Task: estimate the r²SCAN result for purple plague (AuAl$_2$) (Fm-3m, No. 225) (on the lattice of AuIn2).
Answer: electron-phonon interaction constant lambda 0.847 and electronic mean free path at T = 300 K 6.969 nm

Q: What does r²SCAN give for rocksalt scandium phosphide?
A: The electron-phonon interaction constant lambda is 0.107 and the electronic mean free path at T = 300 K is 32.40 nm.

Task: estimate the GGA-PBEsol result for B2 AuLu (Pm-3m).
Answer: electron-phonon interaction constant lambda 0.450 and electronic mean free path at T = 300 K 6.295 nm

Task: estimate the GGA-PBEsol result for fluorite-type CoSi2 (Fm-3m) (at 2 GPa).
Answer: electron-phonon interaction constant lambda 0.371 and electronic mean free path at T = 300 K 11.13 nm

Q: What does r²SCAN give for β-CoGa?
A: The electron-phonon interaction constant lambda is 0.114 and the electronic mean free path at T = 300 K is 36.33 nm.

Q: What does GGA-PBEsol give for B2 ScRu (Pm-3m)?
A: The electron-phonon interaction constant lambda is 0.425 and the electronic mean free path at T = 300 K is 9.425 nm.

Task: estimate the GGA-PBEsol result for C54 titanium disilicide (Fddd, No. 70) (+0.75% uniaxial strain along [010]).
Answer: electron-phonon interaction constant lambda 0.278 and electronic mean free path at T = 300 K 12.06 nm

When unstrained Ag (Fm-3m) is measured, the electron–phonon coupling constant is 0.1 (empirical, from tunnelling, Tc and specific heat).
Q: What does GGA-PBEsol give for silver (Ag) (+1.5% shear strain between [001] and [110])?
A: The electron-phonon interaction constant lambda is 0.122 and the electronic mean free path at T = 300 K is 52.60 nm.

Task: estimate the r²SCAN result for NaTl-type LiZn (Fd-3m, No. 227).
Answer: electron-phonon interaction constant lambda 0.428 and electronic mean free path at T = 300 K 12.22 nm

Q: What does r²SCAN give for Hf3TiN4 (Pm-3m)?
A: The electron-phonon interaction constant lambda is 1.068 and the electronic mean free path at T = 300 K is 3.054 nm.

Task: estimate the r²SCAN result for palladium (Pd) (at 20 GPa).
Answer: electron-phonon interaction constant lambda 0.329 and electronic mean free path at T = 300 K 9.957 nm

Task: estimate the GGA-PBEsol result for AuCu3-type YIn$_3$ (Pm-3m, No. 221) (at 4 GPa).
Answer: electron-phonon interaction constant lambda 0.396 and electronic mean free path at T = 300 K 11.20 nm

Q: What does GGA-PBEsol give for B2 RhAl (Pm-3m) (at 3 GPa)?
A: The electron-phonon interaction constant lambda is 0.113 and the electronic mean free path at T = 300 K is 58.60 nm.

Task: estimate the r²SCAN result for CsCl-type RuGa (at 1.5 GPa).
Answer: electron-phonon interaction constant lambda 0.468 and electronic mean free path at T = 300 K 6.159 nm

When Al (Fm-3m) at ambient pressure is measured, the electron–phonon coupling constant is 0.39 (empirical value).
Task: estimate the r²SCAN result for aluminum (Al) (at 3 GPa).
Answer: electron-phonon interaction constant lambda 0.338 and electronic mean free path at T = 300 K 31.11 nm

Task: estimate the GGA-PBEsol result for bcc strontium.
Answer: electron-phonon interaction constant lambda 0.181 and electronic mean free path at T = 300 K 27.26 nm

Experiment gives K (Im-3m) at ambient pressure an electron–phonon coupling constant of 0.13 (empirical, from tunnelling, Tc and specific heat).
Task: estimate the GGA-PBEsol result for body-centered cubic potassium (at 3 GPa) (remark: doubtful).
Answer: electron-phonon interaction constant lambda 0.034 and electronic mean free path at T = 300 K 158.4 nm

In the lab, unstrained In (I4/mmm) shows an electron–phonon coupling constant of 0.805 (tunnelling).
Q: What does GGA-PBEsol give for bct indium (+1% uniaxial strain along [100])?
A: The electron-phonon interaction constant lambda is 0.929 and the electronic mean free path at T = 300 K is 9.436 nm.

Task: estimate the GGA-PBEsol result for fluorite-type AuIn$_2$ (+2% uniaxial strain along [110], other dimensions held).
Answer: electron-phonon interaction constant lambda 0.411 and electronic mean free path at T = 300 K 14.73 nm

Q: What does r²SCAN give for B2 ScAg (Pm-3m)?
A: The electron-phonon interaction constant lambda is 0.378 and the electronic mean free path at T = 300 K is 5.372 nm.

Task: estimate the GGA-PBEsol result for hR3-calcium disilicide (+1.2% uniaxial strain along [1-100]).
Answer: electron-phonon interaction constant lambda 0.161 and electronic mean free path at T = 300 K 13.55 nm

Task: estimate the GGA-PBEsol result for barium monogermanide (BaGe) (Cmcm, No. 63) (remark: doubtful).
Answer: electron-phonon interaction constant lambda 0.221 and electronic mean free path at T = 300 K 8.225 nm

Task: estimate the GGA-PBEsol result for β′-MgAg (+2.4% biaxial strain in the (110) plane, other dimensions held).
Answer: electron-phonon interaction constant lambda 0.275 and electronic mean free path at T = 300 K 21.69 nm

Task: estimate the r²SCAN result for Zr3Al (Pm-3m) (at 6 GPa).
Answer: electron-phonon interaction constant lambda 0.430 and electronic mean free path at T = 300 K 4.820 nm

Experiment gives ScS (Fm-3m) an electron–phonon coupling constant of 0.61 (rocksalt, ceramic, by McMillan's formula, specific heat with McMillan formula).
Q: What does r²SCAN give for rocksalt scandium monosulfide (Fm-3m, No. 225) (remark: doubtful)?
A: The electron-phonon interaction constant lambda is 0.919.

Q: What does r²SCAN give for B2 ScCu (Pm-3m)?
A: The electron-phonon interaction constant lambda is 0.475 and the electronic mean free path at T = 300 K is 4.435 nm.

Task: estimate the r²SCAN result for B2 MgRh.
Answer: electron-phonon interaction constant lambda 0.185 and electronic mean free path at T = 300 K 18.41 nm

Experiment gives unstrained Li (phase not stated) an electron–phonon coupling constant of 0.41 (empirical, from tunnelling, Tc and specific heat).
Q: What does r²SCAN give for Li (Fm-3m) (+2.4% biaxial strain in the (110) plane)?
A: The electron-phonon interaction constant lambda is 0.349 and the electronic mean free path at T = 300 K is 12.57 nm.

Measurements on unstrained Ga (Cmce) find an electron–phonon coupling constant of 0.4 (by McMillan's formula, from Tc and Debye temperature, mu* = 0.1).
Q: What does GGA-PBEsol give for gallium (Ga) (Cmce, No. 64) (+1.8% shear strain between [010] and [001])?
A: The electron-phonon interaction constant lambda is 0.426 and the electronic mean free path at T = 300 K is 12.98 nm.

Task: estimate the GGA-PBEsol result for WNbC2 (Imm2).
Answer: electron-phonon interaction constant lambda 0.574 and electronic mean free path at T = 300 K 4.107 nm

Q: What does GGA-PBEsol give for α-calcium?
A: The electron-phonon interaction constant lambda is 0.151 and the electronic mean free path at T = 300 K is 15.81 nm.

Task: estimate the GGA-PBEsol result for AlB2-type zirconium diboride (+0.5% biaxial strain in the (10-10) plane).
Answer: electron-phonon interaction constant lambda 0.116 and electronic mean free path at T = 300 K 49.33 nm